First-principles data

Task: estimate the LDA result for LaCuOTe (P4/nmm).
Answer: calculated Eg^dir 0.99 eV
In the lab, LaCuOTe (P4/nmm) shows a band gap of 2.31 eV (293 K, optical absorption edge).

Q: What does BEEF-vdW give for calcium fluoride (Fm-3m, cubic)?
A: The calculated E_gap is 7.31 eV.
In experiments on it, the band gap is 12.0 eV.

Q: What does AM05 give for alpha-tin selenide?
A: The isotropic shear modulus is 20.3 GPa, the E (polycrystalline average) is 49.9 GPa, the effective isotropic Poisson ratio is 0.230, the c11 is 61.7 GPa, the c12 is 12.2 GPa and the c13 is 15.9 GPa.
Experimentally, it has a shear modulus of 16 GPa (α), a Young's modulus of 39 GPa (α) and a Poisson's ratio of 0.37 (ultrasonic pulse echo).

Q: What does SCAN give for NbF5 (C2/m)?
A: The cell volume per atom is 13.9 Å3/atom.
In experiments on it, the volume is 14.72 Å³/atom (diffraction).

Task: estimate the HSE06+D3 result for mercurous fluoride (I4/mmm, tetragonal).
Answer: calculated E_gap 2.41 eV

Task: estimate the vdW-DF-cx result for α-zinc phosphide.
Answer: unit-cell parameter a 8.025 angstrom and lattice constant c 11.278 angstrom
Measurements on it find a = 8.097, c = 11.45 Å (tetragonal).

Task: estimate the PBE0 result for orthoferrite TbFeO3 (remark: in its own antiferromagnetic order; 4f moments left out).
Answer: magnetic moment 0.00 Bohr magnetons per atom

Q: What does rev-vdW-DF2 give for Cs2MgGe3Se8 (P212121, orthorhombic)?
A: The cell volume per atom is 30.9 Å3/atom.
Experiment gives it a volume of 30.95 Å³/atom (293 K, diffraction).